Within DFT-HSE06, strontium lead vanadium oxide (SrPb₂V₂O₈) in R-3m, no. 166 is found to have an enthalpy of formation of -2.28 eV per atom.

intermetallic VInGa₃ in R-3m, no. 166 was studied in DFT-r2SCAN, where its magnetization M equals 0.17 μB per atom.

Within DFT-r2SCAN, the (110) surface plane of magnesium sulfide (MgS₂) in Pa-3, no. 205 (8.6 Å thick layer) is found to have a surface energy γ of 0.84 J/m2.

Potassium-site sodium (Na_{K}) in rock salt potassium bromide (1 in every 16 substituted) was studied in DFT-PBEsol, where its calculated largest energy gap near the Fermi level equals 4.283 eV and its calculated energy of the lowest unoccupied state relative to the highest occupied state equals 4.283 eV. As measured, undoped KBr (Fm-3m) has a band gap of 7.4 eV.

intermetallic LaIr₂In₂ (100) in I4/mmm, no. 139 (8.6 Å thick layer) was studied in HSEsol+SOC, where its vacuum work function equals 4.07 eV.

Ge substituting for Ga (next to 2 Co and 3 Ga) in LaCoGa6 in P4/mmm (1 in 24) was studied in DFT-PBEsol, where its electronic DOS in a window of about ±0.4 eV centered on the Fermi energy equals 0.397 states/eV per atom.

Within DFT-r2SCAN, a neutral vacant magnesium site (Va_{Mg}) (site 1 of 5) in intermetallic Mg₁₄InSn in P4/mmm, no. 123 (32-site supercell) is found to have an average outward displacement of the defect's nearest neighbors of -0.013 Å and a largest displacement magnitude among host-lattice atoms of 0.039 Å.

Within HISS, AgAsS (001) in Pnma, no. 62 (5.9 Å thick layer) is found to have a calculated band-gap energy of 0.00 eV.

Br₄CsH₂K in I422, no. 97 was studied in SCAN (remark: doubtful), where its harmonic mean of the directional hole effective masses equals 1.142 m0.

Within vdW-DF3-opt2, a (100)-oriented film of intermetallic W₂RuNi (film thickness ca. 8 Å, Miller indices {110} referred to the underlying tetragonal lattice) is found to have an electronic DOS in a window of about ±0.2 eV centered on the Fermi energy of 0.826 states/eV per atom.

A neutral O vacancy (3-fold site) in BaFeS2O8 in P-3 (36-atom cell, from the pure elements) was studied in DFT-PBEsol, where its E_f equals 2.70 eV.

intermetallic CrPd₁₄Ag in P4/mmm, no. 123 was studied in DFT-r2SCAN, where its electronic DOS in a window of about ±0.4 eV centered on the Fermi energy equals 1.248 states/eV per atom, its spin polarization P close to the Fermi level equals 33.41 % and its max. atomic spin moment ms equals 3.432 Bohr magnetons.

Within r2SCAN+rVV10, a neutral vacant selenium site (Va_{Se}) (site 1 of 2) in GeP₂Se₃Y₆ in P-1, no. 2 (36-site supercell) is found to have an electronic DOS in a window of about ±0.4 eV centered on the Fermi energy of 0.295 states/eV per atom.

A (10-10)-oriented film of CN₂Nb₆ (≈9-Å-thick layer with the outermost Nb substituted by Ti, indices in the ordered crystal's lattice basis) was studied in DFT (LDA), where its electronic DOS in a window of about ±0.2 eV centered on the Fermi energy equals 0.527 states/eV per atom.

Within HSE12s, the (0001) surface of IrCo2Al4 in R-3m (6.5 Å film) is found to have a vacuum work function of 4.37 eV.

Within HSE06+D3, a 2D sheet of hafnium zirconium sulfide (HfZr₃S₈) in R-3m, no. 166 (3 monolayers) is found to have a mean NN distance of 2.543 Å, an out-of-plane distance between the outermost atoms of 15.22 Å and a mean layer spacing of 6.167 Å.

A (100)-oriented film of intermetallic Ti₂PtNi₂ (≈10-Å-thick layer with the outermost Ni substituted by Fe, indices in the ordered crystal's lattice basis) was studied in DFT-r2SCAN (remark: doubtful), where its calculated band-gap energy equals 0.00 eV.

Within DFT-PBEsol, Ag₂GeS₂Se in Cmc2₁, no. 36 is found to have a mean atomic volume of 22.7 Å³/atom.

A neutral scandium-on-bismuth antisite (Sc_{Bi}) in intermetallic Sc₂Cu₂Bi in P4/mbm, no. 127 (30-site supercell) was studied in DFT-HSE06, where its electronic DOS in a window of about ±0.4 eV centered on the Fermi energy equals 0.403 states/eV per atom.

The (010) surface of YTaN2 in Pnma (4.8 Å film) was studied in DFT-PBEsol, where its surface energy γ equals 2.27 J/m2.

Sulfur-site oxygen (O_{S}) in GeIn₂STe₂ in I4mm, no. 107 (1 in every 5 substituted) was studied in DFT-HSE06, where its ΔE_sub equals -1.41 eV.

Within DFT-HSE06, the (11-20) surface plane of lanthanum palladium nickel antimonide (La₂PdNiSb₂) in P-6m2, no. 187 (6.7 Å thick layer) is found to have an EA of 3.55 eV.

Within DFT-r2SCAN, silver-site cadmium (Cd_{Ag}) (site 2 of 2) in scandium palladium silver oxide (Sc₃PdAg₃O₈) in C2/m, no. 12 (1 in every 6 substituted) is found to have a calculated energy of the lowest unoccupied state relative to the highest occupied state of 0.000 eV.

Indium-site germanium (Ge_{In}) (site 2 of 6) in As₂In₆NP₃ in Pm, no. 6 (1 in every 12 substituted) was studied in MACE-MPA-0 (machine-learned potential), where its ΔE_sub equals 0.48 eV.

Within HSE06+D3(BJ), bismuth-site zirconium (Zr_{Bi}) in tetradymite-type Bi₂SeTe₂ (1 in every 14 substituted) is found to have a calculated energy of the lowest unoccupied state relative to the highest occupied state of 0.000 eV.

The (10-10) surface plane of gold chromium telluride (AuCrTe₂) in R-3m, no. 166 (5.7 Å thick layer) was studied in DFT-PBEsol, where its magnetization M equals 0.85 μB per atom.

Mo₄ReS₈Se₂ in Cm, no. 8 was studied in HSE03, where its calculated band-gap energy equals 0.00 eV.

Within DFT-HSE06, the (110) surface plane of barium bismuth oxide (Ba₅Bi₂O₂) in C2/m, no. 12 (10.3 Å thick layer) is found to have a surface energy γ of 0.36 J/m2.

Within HISS, the (11-20) surface of Ba4Rh2AuZn in P-6m2 (11.3 Å film) is found to have a vacuum work function of 2.55 eV.

Cu3Au-type InPt₃ (311) (3.6 Å thick layer) was studied in MACE-MPA-0 (machine-learned potential), where its surface energy γ equals 1.43 J/m2.

scandium tin telluride (Sc₅SnTe₅) in C2/m, no. 12 was studied in MACE-MPA-0 (machine-learned potential), where its mean atomic volume equals 27.7 Å³/atom.

A neutral vacant silicon site (Va_{Si}) in barium monosilicide in Pnma, no. 62 (Si-rich limit, 32-atom supercell) was studied in r2SCAN+SOC, where its E_f equals 1.67 eV.